BPO4 [F-43m]; MS0; ΔE_f -2.36 eV atom⁻¹
Ba2InO3F [P4/nmm]; HSE06 hybrid DFT; ΔE_f -2.61 eV atom⁻¹
VWSe2Te2 [P3m1]; SCAN (remark: doubtful: it includes the strain energy of another functional's geometry); ΔE_f -0.41 eV atom⁻¹
Sc3RhIn3Si2 [P-62m]; BEEF-vdW; ΔE_f -0.51 eV atom⁻¹
Zr3TiAg2Cu2 [I4mm]; PET-OMat-S (machine-learned potential); ΔE_f -0.10 eV atom⁻¹
Pt3Al [I4/mcm]; DFT (PBEsol); ΔE_f -0.71 eV atom⁻¹; vs measured: Pt3Al (P4/mbm): formation enthalpy = -280 kJ/mol (quoted from the de Boer 1988 and Pretorius 1991 compilations)
LiSiNO [R3m]; DFT (PBEsol); ΔE_f -1.87 eV atom⁻¹
BaPt2Cd [R-3m]; PET-OMat-S (machine-learned potential); ΔE_f -0.55 eV atom⁻¹